Task: estimate the rigid-ion Morse (force field) result for ordered Mg₀.₄Zn₀.₆O in I4̄m2 (remark: without LO-TO splitting).
Answer: highest optical phonon frequency at Γ 682 cm^-1

Q: What does PBEsol give for AuCsC₂ in P4/mmm (remark: without LO-TO splitting)?
A: The highest optical phonon frequency at Γ is 1993 cm^-1.
When it is measured, the highest zone-centre phonon is 1993 cm⁻¹ (powder, Raman).

Task: estimate the SevenNet-0 (machine-learned potential) result for Ag₂GeSeTe in P2₁/m (remark: without LO-TO splitting).
Answer: highest optical phonon frequency at Γ 215 cm^-1

Task: estimate the PET-OMat-S (machine-learned potential) result for La₆SbPSe₄ in C2/m (lattice fixed to that of La₆AsPSe₄) (remark: without LO-TO splitting).
Answer: highest optical phonon frequency at Γ 242 cm^-1

Q: What does r2SCAN give for ZrSi2-type HfGe₂ (remark: without LO-TO splitting)?
A: The highest optical phonon frequency at Γ is 237 cm^-1.

Task: estimate the r2SCAN+rVV10 result for Hf₂S₃ in R3̄m (remark: without LO-TO splitting).
Answer: highest optical phonon frequency at Γ 373 cm^-1

Task: estimate the r2SCAN result for Cs2GeCl5Br in I4mm (remark: without LO-TO splitting).
Answer: highest optical phonon frequency at Γ 297 cm^-1

Task: estimate the MACE-MPA-0 (machine-learned potential) result for ordered Ge₀.₃Si₀.₇ in R3m (+1.5% equibiaxial strain in (0001), other strain components zero) (remark: without LO-TO splitting).
Answer: highest optical phonon frequency at Γ 403 cm^-1
Experimentally, Ge0.3Si0.7 (alloy, Fd-3m) has a highest zone-centre phonon of 499 cm⁻¹ (film, Raman).

Q: What does PET-OMAD-S (machine-learned potential) give for ReIr5 in Cmmm (+1.5% biaxial strain in the (001) plane) (remark: without LO-TO splitting)?
A: The highest optical phonon frequency at Γ is 195 cm^-1.

Task: estimate the PET-OMat-S (machine-learned potential) result for LaCuAu2 in I4/mmm (remark: without LO-TO splitting).
Answer: highest optical phonon frequency at Γ 128 cm^-1

Q: What does PET-MAD-S 1.6 (machine-learned potential) give for Ga₂In₃AsSb₄ in R3m (lattice fixed to that of In₃Al₂AsSb₄) (remark: without LO-TO splitting)?
A: The highest optical phonon frequency at Γ is 243 cm^-1.

Task: estimate the PBEsol result for Al₅N₄P in Imm2 (remark: without LO-TO splitting).
Answer: highest optical phonon frequency at Γ 744 cm^-1

Task: estimate the PET-OMat-S (machine-learned potential) result for CuIr₂Ba in R3m (remark: without LO-TO splitting).
Answer: highest optical phonon frequency at Γ 208 cm^-1

Q: What does PET-OMAD-S (machine-learned potential) give for MoTa₅N₆ in P6̄ (remark: without LO-TO splitting)?
A: The highest optical phonon frequency at Γ is 697 cm^-1.

Task: estimate the r2SCAN result for cristobalite-type BAsO₄ (+2.4% equibiaxial strain in (110), other strain components zero) (remark: without LO-TO splitting).
Answer: highest optical phonon frequency at Γ 982 cm^-1

Q: What does PBEsol give for Fr5HF4 in I4/m (remark: without LO-TO splitting)?
A: The highest optical phonon frequency at Γ is 534 cm^-1.